First-principles data

## I3Rb2Tl [Immm, no. 71]
PBEsol results
volume: 46 Å³ per atom

## HfMoS3Te [P3m1], at 3 GPa
r2SCAN+D3(BJ) results
volume: 20 Å³ per atom

## C4HfNb2Ta [P2/m, no. 10]
LDA results
volume: 11 Å³ per atom

## ordered Mg0.5Zn0.5O [P-4m2, no. 115], under biaxial strain of +1% in the (001) plane
rigid-ion Morse (force field) results
volume: 12 Å³ per atom

## AgAlSe3Zn [Cm, no. 8]
MACE-MPA-0 (machine-learned potential) results
volume: 25 Å³ per atom

## AgF6K [R-3m, no. 166], at 1.5 GPa
PET-MAD-S 1.6+D3(BJ) (machine-learned potential) results
volume: 14 Å³ per atom

## InGaAl2P4 [P3m1]
r2SCAN results
volume: 22 Å³ per atom

## Ba3Ga4Si4Sr [P-6m2, no. 187]
MS-PBEl results
volume: 26 Å³ per atom

## F [I4/m, no. 87]
PBEsol+D3(BJ) results
volume: 14 Å³ per atom

## AsNY2 [P4/mmm, no. 123], at 10 GPa
MACE-MPA-0 (machine-learned potential) results
volume: 18 Å³ per atom

## ZrRuN [P4/nmm]
BLYP results
volume: 14 Å³ per atom

## Al2CNOSc [R-3m, no. 166], +3% [11-20] uniaxial strain
SevenNet-l3i5+D3(BJ) (machine-learned potential) results
volume: 11 Å³ per atom

## rhombohedral LaGaO3 [R-3c], at 5 GPa
HSE06 results
volume: 11 Å³ per atom
observed: LaGaO3 (R-3c) at ambient pressure: volume 11.91 Å³/atom (diffraction)

## ordered Mg0.5Hg0.5O [R-3m, no. 166], -1.2% [0001] uniaxial strain
SevenNet-0 (machine-learned potential) results
volume: 14 Å³ per atom

## ordered InP0.75Sb0.25 [P3m1, no. 156]
rMS-RPBEl results
volume: 29 Å³ per atom

## AsCu2PPt2S4 [Cm, no. 8]
r2SCAN results
volume: 17 Å³ per atom